Calculations on Na2Ti3O7 (P21/m) with PET-OMATPES (a learned potential that was trained on r²SCAN), at its own relaxed structure and not DFT's yield a volume of 12.1 Å³/atom. In experiments on it, the volume is 12.16 Å³/atom (diffraction).